First-principles data

CoMn7 [Fm-3m] / TM (remark: not the ground state; doubtful: it includes the strain energy of another functional's geometry) / E$_{form}$: 0.09 eV atom⁻¹
TaTi$_{2}$S$_{2}$Se$_{4}$ [P3m1] / r2SCAN+D3(BJ) / E$_{form}$: -1.18 eV atom⁻¹
Lu$_{2}$Mo$_{2}$C$_{3}$ [C2/m] / r²SCAN / E$_{form}$: -0.50 eV atom⁻¹
MgTi$_{2}$N [C2/m] / r²SCAN / E$_{form}$: -1.03 eV atom⁻¹
BaSrGe2Se4 [P2/m] / PET-MAD-S 1.6 (machine-learned potential) / E$_{form}$: -1.19 eV atom⁻¹
CrHfF6 [R-3] / TM (remark: doubtful: it includes the strain energy of another functional's geometry) / E$_{form}$: -3.21 eV atom⁻¹
La$_{9}$Mn$_{2}$Sn$_{3}$ [P$\bar{3}$m1] / PBEsol / E$_{form}$: -0.37 eV atom⁻¹
AgAuIn$_{2}$Te$_{8}$ [P$\bar{1}$] / PET-MAD-S 1.6 (machine-learned potential) (remark: doubtful: it relaxed to a cell whose proportions differ from the given one's by over 8%) / E$_{form}$: -0.15 eV atom⁻¹
MnP-type palladium monosilicide / PET-OMat-S (machine-learned potential) / E$_{form}$: -0.53 eV atom⁻¹ [experimental value: formation enthalpy = -54 kJ/mol]
alpha-IrSn$_{4}$ / r²SCAN / E$_{form}$: -0.17 eV atom⁻¹
tantalum disulphide (TaS$_{2}$) [R$\bar{3}$m] / LDA (remark: doubtful: it includes the strain energy of another functional's geometry) / E$_{form}$: -1.16 eV atom⁻¹ [experimental value: TaS2 (P63/mmc): formation enthalpy = -354 kJ/mol, or -1.223 eV/atom (powder, Kubaschewski's thermochemical tables)]
PbPtN [P4$_{2}$/mmc] / LDA / E$_{form}$: 0.12 eV atom⁻¹
RaCrS2 [P4/nmm], spins ferromagnetic / SCAN (remark: doubtful: it includes the strain energy of another functional's geometry) / E$_{form}$: -1.64 eV atom⁻¹
LaBrClI [P-1] / LDA (remark: doubtful: it includes the strain energy of another functional's geometry) / E$_{form}$: -2.33 eV atom⁻¹
H4ZnO2F2 [C2/m] / r2SCAN+rVV10 / E$_{form}$: -1.61 eV atom⁻¹
Bi$_{3}$SbSe$_{2}$Te$_{4}$ [Pm] / r2SCAN+rVV10 / E$_{form}$: -0.31 eV atom⁻¹
CoTeI [P2$_{1}$/m] / rev-vdW-DF2 / E$_{form}$: -0.30 eV atom⁻¹
Y$_{3}$Co$_{7}$Au$_{2}$ [R$\bar{3}$m] / HSE06 (remark: doubtful) / E$_{form}$: -0.35 eV atom⁻¹
trilithium niobate (Li$_{3}$NbO$_{4}$) [I$\bar{4}$2m] / HSE06 / E$_{form}$: -2.48 eV atom⁻¹
Be2Zn3Se2Te3 [R3m] / r²SCAN / E$_{form}$: -0.59 eV atom⁻¹
Ru$_{3}$PtNiAl$_{5}$ [P4mm] / LDA (remark: doubtful: it includes the strain energy of another functional's geometry) / E$_{form}$: -0.75 eV atom⁻¹
C$_{52}$H$_{46}$S$_{4}$ [P$\bar{1}$] / LDA (remark: doubtful: it includes the strain energy of another functional's geometry) / E$_{form}$: 0.02 eV atom⁻¹
RuSbP [Pmn2$_{1}$] / rSCAN / E$_{form}$: -0.41 eV atom⁻¹
MoIrCo$_{5}$Al [Amm2] / rSCAN (remark: doubtful: it includes the strain energy of another functional's geometry) / E$_{form}$: 0.00 eV atom⁻¹
VTi$_{5}$C$_{6}$ [C2/m] / r²SCAN / E$_{form}$: -0.98 eV atom⁻¹
Sc$_{2}$CF$_{2}$ [P$\bar{3}$m1] / r²SCAN (remark: doubtful: it includes the strain energy of another functional's geometry) / E$_{form}$: -2.73 eV atom⁻¹
LuIn2 [P6/mmm] / r²SCAN / E$_{form}$: -0.42 eV atom⁻¹
VSn2 [I4/mcm] / BEEF-vdW / E$_{form}$: 0.00 eV atom⁻¹
Ti$_{2}$TaMo$_{5}$ [P4/mmm] / LDA (remark: doubtful: it includes the strain energy of another functional's geometry) / E$_{form}$: -0.12 eV atom⁻¹
Ga$_{5}$N$_{3}$As$_{2}$ [Cm] / LDA (remark: doubtful: it includes the strain energy of another functional's geometry) / E$_{form}$: -0.46 eV atom⁻¹
TaPt$_{2}$Se$_{3}$Te$_{3}$ [Cm] / LDA (remark: doubtful: it includes the strain energy of another functional's geometry) / E$_{form}$: -0.35 eV atom⁻¹
Mn$_{5}$AlSi$_{4}$ [P4/mmm] / PET-OMat-S (machine-learned potential) (remark: doubtful: it relaxed to a cell whose proportions differ from the given one's by over 8%) / E$_{form}$: -0.36 eV atom⁻¹